| Formula | Space group | System | lab value | Functional | Calculated Eg [eV] |
|---|---|---|---|---|---|
| SrZnOTe | P63mc | -0.75% biaxial strain in the (10-10) plane | - | r2SCAN+D3(BJ)-ATM | 2.50 |
| WZ InP | - | uniaxially strained by +1% along [1-100] | InP (P63mc): band gap = 1.42 eV (nanostructure, 300 K, photoluminescence) | B3PW91 | 1.59 |